Simulation summary

| Formula | Case | measured | Theory | Calculated minimum direct energy gap [eV] |
|---|---|---|---|---|
| wurtzite indium antimonide | biaxially strained by -0.8% in the (0001) plane | unstrained InSb (F-43m): band gap = 0.16 eV | PBEsol0 | 0.623 |